Calculated properties

With DFT-r2SCAN, we obtain for BeZnSn2As4 in I-4 an ordinary refractive index of 3.538 and a n (E ∥ c) of 3.475.
Calculations on MgZnS2 in Pna21 with DFT-r2SCAN yield an index of refraction for a-polarized light of 2.115, a refractive index nb (E ∥ b) of 2.109 and a n (E ∥ c) of 2.131.
Calculations on MgAl2Se4 in I-4 with r²SCAN and r²SCAN+rVV10 yield an ordinary refractive index of 2.222 and a n (E ∥ c) of 2.255.
With DFT-r2SCAN, we obtain for MgIn2GeN4 in I-42m an ordinary refractive index of 2.454 and a n (E ∥ c) of 2.485.
Calculations on LiBaB3S6 in Cc with DFT-r2SCAN yield a refractive index for light polarized at θ = 15° from z and φ = 180° from x of 1.744, a refractive index nb (E ∥ b) of 2.103 and a refractive index for light polarized at θ = 75° from z and φ = 0° from x of 2.113.
Calculations on BWO (Bi2WO6) in Aea2 with DFT-r2SCAN yield an index of refraction for a-polarized light of 2.392, a refractive index nb (E ∥ b) of 2.396 and a n (E ∥ c) of 2.349.
Calculations on Cu2ZnHfS4 in I-42m with DFT-r2SCAN yield an ordinary refractive index of 2.707 and a n (E ∥ c) of 2.791.
Calculations on Mg2TaN3 in Cmc21 with DFT-r2SCAN yield an index of refraction for a-polarized light of 2.208, a refractive index nb (E ∥ b) of 2.170 and a n (E ∥ c) of 2.253.
With DFT-r2SCAN, we obtain for Fe2AsP3 in Pm a refractive index nb (E ∥ b) of 4.206, an index of refraction for a-polarized light of 4.385 and a n (E ∥ c) of 4.597.
Calculations on Li2CaHfF8 in I-4 with DFT-r2SCAN yield an ordinary refractive index of 1.489 and a n (E ∥ c) of 1.510.
With r²SCAN and r²SCAN+rVV10, we obtain for SrCaAs2 in P-62m an ordinary refractive index of 2.489 and a n (E ∥ c) of 3.281.
Calculations on SnOF2 in Pca21 with DFT-r2SCAN yield an index of refraction for a-polarized light of 1.764, a refractive index nb (E ∥ b) of 1.630 and a n (E ∥ c) of 1.759.
Calculations on Be2PN3 in Cmc21 with DFT-r2SCAN yield an index of refraction for a-polarized light of 2.076, a refractive index nb (E ∥ b) of 2.063 and a n (E ∥ c) of 2.114.
Calculations on behoite (beryllium dihydroxide) with DFT-r2SCAN yield an index of refraction for a-polarized light of 1.558, a refractive index nb (E ∥ b) of 1.549 and a n (E ∥ c) of 1.547. Experimentally, Be(OH)2 (P212121) has a refractive index of 1.544 (behoite (β), mean or single listed index).
Calculations on Ga2SiSe in I-42d with DFT-r2SCAN yield an ordinary refractive index of 3.301 and a n (E ∥ c) of 3.367.
Calculations on SrLaGaO4 in I4mm with DFT-r2SCAN yield an ordinary refractive index of 2.039 and a n (E ∥ c) of 2.078. Measurements on SrLaGaO4 (alloy, I4/mmm) find a refractive index of 2.0189 (in the basal plane, ellipsometry at 488 nm) and a refractive index of 2.053 (along c, ellipsometry at 488 nm).
Calculations on LuBiO3 in R3c with DFT-r2SCAN yield an ordinary refractive index of 2.247 and a n (E ∥ c) of 2.212.
Calculations on Bi3(Se2O5)(SeO3)3F in P21 with DFT-r2SCAN yield a refractive index for light polarized at θ = 60° from z and φ = 180° from x of 1.935, a refractive index nb (E ∥ b) of 1.984 and a refractive index for light polarized at θ = 30° from z and φ = 0° from x of 1.996.
Calculations on CaSnO2S in P4mm with DFT-r2SCAN yield an ordinary refractive index of 2.050 and a n (E ∥ c) of 2.221.
Calculations on Ba2ZrTiN4 in P4mm with DFT-r2SCAN yield an ordinary refractive index of 2.714 and a n (E ∥ c) of 2.599.
With r²SCAN and r²SCAN+rVV10, we obtain for Bi4GeS7 in Cm a refractive index for light polarized at θ = 13° from z and φ = 0° from x of 3.351, a refractive index for light polarized at θ = 77° from z and φ = 180° from x of 3.835 and a refractive index nb (E ∥ b) of 4.062.
With DFT-r2SCAN, we obtain for Sr(OH)2·H2O in Pmc21 an index of refraction for a-polarized light of 1.638, a refractive index nb (E ∥ b) of 1.615 and a n (E ∥ c) of 1.591.
Calculations on α-hydrogen iodate with DFT-r2SCAN yield an index of refraction for a-polarized light of 1.924, a refractive index nb (E ∥ b) of 2.096 and a n (E ∥ c) of 2.038. When it is measured, the refractive index is 1.9 (α, visible) and the refractive index is 1.96 (α, single crystal, at 633 nm, along c).
Calculations on CdAlSbTe in R3m with DFT-r2SCAN yield an ordinary refractive index of 2.973 and a n (E ∥ c) of 3.034.